Computed values

We ran PBE on GaTlPAs(112̄0) surface (space group No. 156) (slab thickness = 6.1 Å) and found that its ionization potential is 5.14 eV. When AlB₂ (space group No. 191) is calculated with PBEsol, the energy of formation is -0.07 eV per atom. As measured, it has a formation enthalpy of -0.231 eV/atom (298 K). We ran r²SCAN on AlB2-type YB₂ and found that its volume is 12.1 Å³ per atom. In the lab, it shows a volume of 12.12 Å³/atom (diffraction). We ran PBEsol on C substituting for N in Al2NP (space group P3m1) (1 in 9) and found that its lattice constant a is 3.430 Å, its lattice constant c is 5.856 Å, its mean distance from the doped site to its 4 nearest neighbours is 2.002 Å and its change in volume per atom is -0.154 %. When Va_S× (site 1 of 3) in SnHfS₃Se (space group No. 156) (24-atom simulation cell, with respect to the elemental phases) is calculated with r2SCAN+D3(BJ), the defect formation energy is 2.12 eV. When SnHfPb₂O₆ (space group No. 25) is calculated with PBE, the calculated band gap is 2.42 eV. We ran r2SCAN+D3(BJ) on P_S (next to 3 Ti) in MoTiS₄ (space group No. 187) (site fraction 1/16) and found that its density of states within about 0.4 eV of the Fermi level is 0.176 states/eV per atom. We ran PBEsol on the (010) surface of PtPdGe2 (space group Pmn21) (17.2 Å film) and found that its mean distance to the nearest neighbour is 2.484 Å, its distance between the film's outermost nuclei is 16.27 Å and its shortest distance between two atoms is 2.456 Å. We ran HSE06@PBE on a two-dimensional structure of Bi₂Te₂S (space group No. 166) (layer count 3) and found that its electron affinity is 4.45 eV. When VTi₂C₃ (space group No. 71) is calculated with MS2 (remark: doubtful: it includes the strain energy of another functional's geometry), the energy of formation is -0.75 eV per atom. When Zr substituting for Nb (8-fold site) in Nb2W2Mo (space group Cm) (16.7% Zr) is calculated with r²SCAN, the lattice constant a is 10.22 Å, the lattice constant b is 3.210 Å, the lattice constant c is 7.217 Å, the mean distance from the doped site to its 8 nearest neighbours is 2.839 Å and the change in volume per atom is 1.291 %. When AlRu₂Nb(110) surface (space group No. 123) (slab thickness = 4.3 Å) is calculated with PBE, the density of states within about 0.2 eV of the Fermi level is 0.907 states/eV per atom. We ran PBE on Cu_Zn× in ZnCuBe₄ (space group No. 216) (supercell size: 48 atoms) (remark: doubtful) and found that its density of states within about 0.4 eV of the Fermi level is 0.151 states/eV per atom. When Va_O× (site 5 of 6) in Nb₂TaK₃O₉ (space group No. 99) (supercell size: 30 atoms) is calculated with PBE (remark: doubtful: the moment doesn't fit the electron count, so bands are partly filled on this k-mesh), the net spin moment of the cell is 1.067 μB and the largest spin moment on one atom is 0.160 μB. When D03 CoFe₃(110) surface (slab thickness = 8.0 Å) is calculated with EAM (force field), the surface energy is 1.61 J/m². We ran PBEsol on Al₄Mg(010) surface (space group No. 2) (slab thickness = 9.4 Å) and found that its calculated band gap is 0.00 eV. We ran LAK on Co4HfZrSi2Ge2 (space group Amm2) and found that its density of states within about 0.4 eV of the Fermi level is 0.467 states/eV per atom. We ran r²SCAN on a sheet of Sn2GeSe6 (space group C2/m) (2 layers) and found that its ionization potential is 6.12 eV. When Hf₂NiFeO₆ (space group No. 146) is calculated with PBEsol, the largest spin moment on one atom is 3.663 μB. We ran PW91 on In₂ZrN₃ (space group No. 71) and found that its density of states within about 0.4 eV of the Fermi level is 0.355 states/eV per atom. When a sheet of As2S3 is calculated with PBEsol, the lattice constant a is 5.857 Å, the lattice constant b is 8.514 Å and the height between the outermost atoms is 2.554 Å. When A-type Y₂O₃(112̄0) surface (slab thickness = 5.5 Å) is calculated with WC, the calculated smallest direct gap is 2.411 eV. In the lab, bulk Y2O3 (Ia-3) shows a band gap of 5.6 eV (approximate). When a two-dimensional structure of Ga₄In₄SeS₃Te₄ is calculated with PBE (remark: doubtful: the cell and its end members may not have kept one structure), the energy of mixing from InGaSeTe and InGaSTe as such sheets is -0.482 meV/atom. When a neutral O vacancy in Ba2ZrTiO6 (space group Fm-3m) (30-atom cell) is calculated with PBE, the mean outward shift of the defect site's first shell of neighbours is 0.096 Å and the largest shift of a host atom is 0.106 Å. We ran MACE-MPA-0 (machine-learned potential) on Ga substituting for Mg (site 2 of 3) in Mg3Al2O6 (space group R3m) (1 in 12) and found that its substitution energy is 2.71 eV. When Hᵢ× in Y₂TeO₆ (space group No. 148) (supercell size: 36 atoms) is calculated with PBE, the net spin moment of the cell is 1 μB and the largest spin moment on one atom is 0.218 μB. We ran PET-OMAD-S (machine-learned potential) on CdKCl₃ (space group No. 62) and found that its volume is 25.3 Å³ per atom. When a two-dimensional structure of NbSTe (space group No. 160) (layer count 2) is calculated with optB86b-vdW (remark: doubtful), the work function is 5.11 eV. When MoHfC(112̄0) surface (space group No. 156) (slab thickness = 7.8 Å) is calculated with PBE, the density of states within about 0.2 eV of the Fermi level is 0.780 states/eV per atom. When the (11-20) surface of rhombohedral LaGaO3 (space group R-3c) (5.6 Å film) is calculated with PBE, the mean distance to the nearest neighbour is 2.022 Å, the distance between the film's outermost nuclei is 4.720 Å and the shortest distance between two atoms is 1.880 Å. We ran LDA on a (11-20) film of CdS (about 8 Å thick, with Te for the outermost S) and found that its calculated smallest direct gap is 1.731 eV. When AlInY₃N₅ (space group No. 44) is calculated with PBEsol, the hole mass (harmonic mean over directions) is 0.502 m_e.